DFT results

crystal; space group; system; method; volume [A^3/atom]; lab value
L10 AuCu; P4/mmm, no. 123; -2.4% uniaxial strain along [001]; hybrid DFT (HSE06); 15; unstrained AuCu (P4/mmm): volume = 14.39 Å³/atom (diffraction)
AuInTe₂; P1, no. 1; -; r2SCAN+D3(BJ); 31; -
PdGe₂; Pnnm, no. 58; -; DFT-PBEsol; 17; -
Ag₃Sc₂InSe₆; C2/m, no. 12; -; PET-OMat-S (machine-learned potential); 28; -
InBN2; P-4m2; +1.5% biaxial strain in the (110) plane; PBEsol+D3; 10; -
InAl2N3; P3m1; -1.5% uniaxial strain along [0001]; MACE-MPA-0 (machine-learned potential); 12; -
Ir7Al; Fm-3m; -; DFT (r2SCAN); 14; -
SrAl2C2; P-3m1; +1.6% biaxial strain in the (0001) plane; WC; 15; -
WNi; P4/mmm; -; DFT (LDA); 13; -
GeSi₅C₂; Amm2, no. 38; -; PET-OMAD-S (machine-learned potential); 15; -
Zr₃N₂; R3̄c, no. 167; -; optB86b-vdW; 14; -
GaAl₄P₂As₃; I4̄m2, no. 119; -0.75% uniaxial strain along [110]; DFT (r2SCAN); 22; -
perovskite YRuO₃; -; +2.4% biaxial strain in the (010) plane; DFT (r2SCAN); 12; -
Ga₄AlN₄As; I4̄m2, no. 119; -; DFT (LDA); 13; -
nickel diphosphide; P2₁/c, no. 14; -; DFT (LDA); 13; NiP2 (C2/c): volume = 14.59 Å³/atom (diffraction)
K2AuH5; I4mm; -; DFT-PBEsol; 17; -
Co₂VSi₃; P4̄m2, no. 115; -; DFT-PBEsol; 13; -
GaAl₃P₃Sb; Amm2, no. 38; -; MACE-MPA-0 (machine-learned potential); 23; -
TiTe3; Cmcm; -; rVV10; 29; -
Ra2ZnSO6; Fm-3m; -; DFT-PBEsol; 13; -
InGaAs2; Cm; -; hybrid DFT (HSE06); 26; -
YScAl₂N₄; P4/mmm, no. 123; -; vdW-DF3-opt1; 11; -
SrZnNiSi₂N; F222, no. 22; -; vdW-DF3-opt1; 15; -
Bi5SbWO12; P1; +4.5% biaxial strain in the (010) plane; DFT (r2SCAN); 17; -